DFT results

At the rev-vdW-DF2 level, SnMoS2Te2 (P-6m2) (at a pressure of 4.5 GPa) shows an atomic volume of 21.7 Å3/atom.
At the PBE+D3(BJ) level, Mo2S3Se (P3m1) (+0.5% [1-100] uniaxial strain) shows a computed band gap of 0.69 eV. Experimentally, Mo2S3Se (alloy, P63/mmc) has an optical gap of 1.79 eV (1 layer, photoluminescence).
According to r²SCAN, GaCu2ScO4 (P-3m1) (at a pressure of 6 GPa) has an electron band mass of 0.50 mₑ.
According to PBE0@PBE, BiSbSe2Te (R3m) has a computed E_g^dir of 1.175 eV. As measured, BiSbSe2Te (tetradymite solid solution, R-3m) has a band gap of 0.3 eV (77 K, scanning tunneling spectroscopy).
According to r2SCAN+rVV10, marcasite-type RuP2 (Pnnm) has a G_Hill of 154.9 GPa, a modulus of elasticity (Hill average) of 371.3 GPa, a VRH Poisson's ratio of 0.199, a polycrystalline P-wave velocity of 8.131 km s⁻¹ and an isotropic aggregate V_S of 4.985 km s⁻¹.
At the MACE-MPA-0 (machine-learned potential) level, epsilon-Ti2N (P42/mnm) (-3% uniaxial strain along [100]) shows an atomic volume of 12.2 Å3/atom. In the lab, unstrained Ti2N (P42/mnm) shows a volume of 12.37 Å³/atom (diffraction).
According to revPBE, hexagonal Na3Sb (under biaxial strain of +2.4% in the (11-20) plane) has a lowest Γ-point phonon frequency excluding acoustic modes (imaginary reported as negative) of 32.94 1/cm.
According to PBEsol, Al2GaAs3 (Imm2) (at a pressure of 3 GPa) has a lowest Γ-point phonon frequency excluding acoustic modes (imaginary reported as negative) of 77.90 1/cm, an average electronic part of the relative permittivity of 10.39 and a long-wavelength refractive index n_∞ averaged over polarisation directions of 3.224.
At the PBEsol level, Cs2PdI6 (Fm-3m) shows a lattice parameter along the a axis of 11.17 angstrom, a ρ_calc of 5.399 g/cc, a mean nearest-neighbour distance of 2.968 angstrom, a shortest bond length from Pd to its first coordination sphere of 2.687 angstrom and a longest Pd bond length in the first coordination shell of 2.687 angstrom. Experiment gives it a = 11.332 Å (single crystal, single-crystal X-ray diffraction).
At the PET-OMat-S (machine-learned potential) level, B11 ZrAg (P4/nmm) shows a formation enthalpy of -0.14 eV per atom.
At the PBEsol level, Ca4Te3Se (Pm-3m) shows a computed E_g^dir of 1.454 eV.
At the PBEsol level, shandite-type Sn2Ni3S2 (R-3m) shows a lattice parameter along the a axis of 5.420 angstrom, a cell length c of 13.04 angstrom, a ρ_calc of 7.172 g/cc, a mean nearest-neighbour distance of 2.315 angstrom, a shortest bond length from Sn to its first coordination sphere of 2.678 angstrom and a longest Sn bond length in the first coordination shell of 2.852 angstrom. In experiments on it, a = 5.464, c = 13.196 Å (diffraction) and the density is 6.97 g/cm³ (rhombohedral, calculated from X-ray cell).
According to PBEsol, Ti2TaBa3O9 (Cmmm) (-0.5% [001] uniaxial strain) has a computed band gap of 0.00 eV.
At the PBEsol+D3(BJ) level, Ca2Rb2AsSb (P4mm) shows a formation enthalpy of -0.84 eV per atom.
According to PET-OMat-S (machine-learned potential), SnSi3O8 (C2/m) (+2% uniaxial strain along [010]) has a strain energy E_s of 4.895 meV per atom and a σ (uniaxial, tension positive) of 8.612 GPa.
According to MS2, InGaAl2AsP2Sb (Pm) (+2.25% shear strain between [001] and [010]) has an electron band mass of 0.18 mₑ.
According to PBE, Bi4GaIn3 (Cm) has a computed band gap of 0.00 eV.
At the MACE-MPA-0 (machine-learned potential) level, SnHfSrBaO6 (P4/nmm) shows a B_0 of 148 GPa.
At the PET-MAD-S 1.6+D3(BJ) (machine-learned potential) level, Zr3TiO8 (I4/mmm) shows an atomic volume of 10.4 Å3/atom.
At the r2SCAN+D3(BJ) level, Sn5MgO6 (P4mm) (at 6 GPa) shows an atomic volume of 15.2 Å3/atom.
At the RPBE level, BiPb2PS6 (C2/m) shows an atomic volume of 24.7 Å3/atom.
At the PBE+D3(BJ) level, MgCaCl4 (P2/m) shows a ρ_calc of 2.296 g/cc and a mean nearest-neighbour distance of 2.561 angstrom.
According to SevenNet-l3i5 (machine-learned potential), SrScIr4 (F-43m) has a B_0 of 189 GPa.
According to r²SCAN, lanarkite-type MoPb2O5 (+2% [010] uniaxial strain, lateral dimensions fixed) (remark: doubtful) has an electron band mass of 1.09 mₑ.